Calculated properties

According to r2SCAN meta-GGA, a Fe atom occupying a Ge lattice site in Ge1 Nb1 O6 Sc1 (P4_2nm) (doped with 12.5% iron) has a computed widest gap near the Fermi level of 1.224 eV and a computed gap between filled and empty levels of 1.224 eV. According to LC-ωPBE, HfTiSi2O8 (Immm) has a computed widest gap near the Fermi level of 8.611 eV and a computed gap between filled and empty levels of 8.611 eV. At the r²SCANh level, a Cl atom occupying an O lattice site (3-fold site) in O5 V2 (C2/m) (sublattice concentration 1/20) (remark: doubtful: the cell isn't fully relaxed) shows a computed widest gap near the Fermi level of 1.560 eV, a computed gap between filled and empty levels of 1.421 eV, a net spin moment of the cell of 1 μB and a largest spin moment on one atom of 0.696 μB. Measurements on undoped O5 V2 (orthorhombic layered (Pmmn)) find an optical gap of 2.24 eV (optical transmission). At the GW (G0W0@HSE06) level, GeSi11 (R3) shows a computed widest gap near the Fermi level of 1.044 eV and a computed gap between filled and empty levels of 1.044 eV. At the HSE12 level, ordered W0.5Mo0.5S0.5Se1.5 (P-6m2) shows a computed widest gap near the Fermi level of 1.159 eV and a computed gap between filled and empty levels of 1.159 eV. According to HSE06 hybrid DFT, a Br atom occupying an O lattice site in ilmenite CdSnO3 (sublattice concentration 1/24) has a computed widest gap near the Fermi level of 2.299 eV and a computed gap between filled and empty levels of 0.000 eV. Experiment gives undoped CdSnO3 (ilmenite, R-3) a band gap of 3.07 eV. At the HSE06 hybrid DFT level, Mn1 O3 Sc1 (P2_1/c) (remark: not the ground state) shows a computed widest gap near the Fermi level of 2.695 eV, a computed gap between filled and empty levels of 2.695 eV and a largest spin moment on one atom of 3.476 μB. In the lab, Mn1 O3 Sc1 (hexagonal, P63cm) shows an ordered moment of 4 μB (for Mn, 4.2 K, approximate). According to DFT (PBEsol), a W atom occupying a Si lattice site in Bi2 O9 Si3 (P6_3/m) (sublattice concentration 1/6) has a computed widest gap near the Fermi level of 2.761 eV and a computed gap between filled and empty levels of 0.318 eV. At the DFT (PBEsol) level, Ag substituting for Ta in M'-YTaO4 (P2/c) (1 in 4) shows a computed widest gap near the Fermi level of 2.755 eV and a computed gap between filled and empty levels of 0.661 eV. Measurements on YTaO4 (P2/c) find an optical gap of 5.1 eV (at an unstated temperature, from absorption and luminescence, on a powder). According to HSE06 hybrid DFT, an I atom occupying a Se lattice site in ordered CdSe0.4Te0.6 (Cm) (sublattice concentration 1/6) (remark: doubtful: the k-mesh, or the interpolation on it, may be too coarse) has a computed widest gap near the Fermi level of 1.225 eV. Experimentally, undoped CdSe0.4Te0.6 (alloy) has a band gap of 1.32 eV (minimum of gap versus composition). At the B1WC level, Sb substituting for In in CuAu-ordered CuInS2 (P-4m2) (6.25% Sb) (remark: doubtful: the k-points may have missed a band edge, or a crossing of bands) shows a computed widest gap near the Fermi level of 1.238 eV and a computed gap between filled and empty levels of 1.238 eV. In the lab, undoped CuInS2 (chalcopyrite, I-42d) shows a band gap of 1.55 eV (direct). At the HSE06+D3(BJ) level, a Ca atom occupying a Ga lattice site in Ga1 S1 (R-3m) (sublattice concentration 1/14) shows a computed widest gap near the Fermi level of 1.784 eV and a computed gap between filled and empty levels of 0.000 eV. Experimentally, Ga1 S1 (3-layer polytype, R-3m) has a band gap of 2.55 eV (film, room-temperature photoluminescence). According to HSE06 hybrid DFT, a N atom occupying an O lattice site (4-fold site) in C2 Na1 O2 (P2_1/c) (doped with 12.5% nitrogen) has a computed widest gap near the Fermi level of 1.849 eV, a computed gap between filled and empty levels of 1.849 eV, a net spin moment of the cell of 1 μB and a largest spin moment on one atom of 0.333 μB. At the HSE06 hybrid DFT level, ordered In0.5Al0.5P0.5Sb0.5 (P222_1) shows a computed widest gap near the Fermi level of 0.948 eV and a computed gap between filled and empty levels of 0.948 eV. According to r2SCAN meta-GGA, P substituting for Se in Ba3In2O5Se (P4/mmm) (1 in 4) has a computed widest gap near the Fermi level of 0.247 eV and a computed gap between filled and empty levels of 0.000 eV. At the PBE0 level, a neutral Sn-on-Si antisite (site 5 of 7) in SnGe4Si7 (P3m1) (36-atom cell) (remark: doubtful) shows a computed widest gap near the Fermi level of 1.069 eV and a computed gap between filled and empty levels of 1.069 eV. According to HSE06 hybrid DFT, a Ta atom occupying a W lattice site (site 1 of 4) in ordered WS0.25Te1.75 (P1) (sublattice concentration 1/8) has a computed widest gap near the Fermi level of 0.827 eV and a computed gap between filled and empty levels of 0.000 eV. According to HSE06 hybrid DFT, an Ag atom occupying a Mg lattice site in Al2 As4 Ba2 Mg1 (P-1) (sublattice concentration 1/4) has a computed widest gap near the Fermi level of 0.297 eV and a computed gap between filled and empty levels of 0.000 eV. According to DD-PBE0, O substituting for F (site 2 of 3) in FrY2F7 (Cmmm) (1 in 21) (remark: doubtful) has a computed widest gap near the Fermi level of 7.188 eV. At the HSE06 hybrid DFT level, Pb substituting for Sn in CaSnO3 (Pnma) (1 in 8) shows a computed widest gap near the Fermi level of 3.665 eV and a computed gap between filled and empty levels of 3.665 eV. In the lab, undoped CaSnO3 (orthorhombic perovskite, Pnma) shows a band gap of 4.4 eV. At the r²SCAN0 level, a Bi atom occupying a Po lattice site in La2 Po1 S2 (P-3m1) (sublattice concentration 1/6) (remark: doubtful: a hybrid seldom loses a moment, so this one has probably kept a false state from its start) shows a computed widest gap near the Fermi level of 1.910 eV, a computed gap between filled and empty levels of 0.000 eV, a net spin moment of the cell of 0.000 μB and a largest spin moment on one atom of 0.000 μB. According to DD-PBE0, CaIn2TiO6 (R3) has a computed widest gap near the Fermi level of 4.755 eV and a computed gap between filled and empty levels of 4.755 eV. According to optB88-vdW, Ba3 Bi1 Na1 O6 (R-3c) has a computed widest gap near the Fermi level of 2.059 eV and a computed gap between filled and empty levels of 2.059 eV. At the HSE06 hybrid DFT level, a vanadium atom occupying a Nb lattice site in Ba1 Nb1 O3 (P6_3/mmc) (sublattice concentration 1/8) (remark: doubtful: the moment doesn't fit the electron count, so bands are partly filled on this k-mesh) shows a computed widest gap near the Fermi level of 1.760 eV, a computed gap between filled and empty levels of 0.000 eV, a net spin moment of the cell of 3 μB and a largest spin moment on one atom of 2.101 μB. At the MN15 level, a neutral Al vacancy (site 3 of 4) in ordered Sc0.25In0.25Al0.5N (P3m1) (48-atom simulation cell) (remark: doubtful) shows a computed widest gap near the Fermi level of 2.446 eV. According to DFT (PBEsol), a P atom occupying an O lattice site in Cu2 O2 Sr1 (I4_1/amd) (sublattice concentration 1/20) has a computed widest gap near the Fermi level of 1.122 eV and a computed gap between filled and empty levels of 0.169 eV. When undoped Cu2 O2 Sr1 (I41/amd) is measured, the band gap is 3.34 eV (polycrystal, spectroscopic ellipsometry). According to HSE06 hybrid DFT, Ag3 Cs1 Se2 (C2/m) has a computed widest gap near the Fermi level of 0.989 eV and a computed gap between filled and empty levels of 0.989 eV. According to DD-r²SCANH, Cs2 O4 U1 (I4/mmm) has a computed widest gap near the Fermi level of 4.764 eV and a computed gap between filled and empty levels of 4.764 eV. At the HSE06 hybrid DFT level, an In atom occupying a Si lattice site in Mg1 Na4 Se6 Si2 (C2) (sublattice concentration 1/4) shows a computed widest gap near the Fermi level of 2.188 eV, a computed gap between filled and empty levels of 0.898 eV, a net spin moment of the cell of 1 μB and a largest spin moment on one atom of 0.113 μB. Experiment gives undoped Mg1 Na4 Se6 Si2 (monoclinic, C2) a band gap of 2.85 eV. At the DD-RSH-CAM level, a Mg atom occupying an Au lattice site in Au1 Na1 O2 (Cmcm) (sublattice concentration 1/8) shows a computed widest gap near the Fermi level of 2.376 eV, a net spin moment of the cell of 1 μB and a largest spin moment on one atom of 0.439 μB. At the DD-r²SCANH level, a S atom occupying a Br lattice site (6-fold site) in Ba1 Br5 Cs1 Li2 (P4/mmm) (sublattice concentration 1/20) (remark: doubtful) shows a computed widest gap near the Fermi level of 3.845 eV. At the HSE06 hybrid DFT level, hexagonal WSi2 (P6_222) shows a computed widest gap near the Fermi level of 0.468 eV and a computed gap between filled and empty levels of 0.468 eV. When WSi2 (hexagonal, P6222) is measured, the band gap is 0.4 eV (film, from temperature dependence of resistivity, resistivity versus temperature).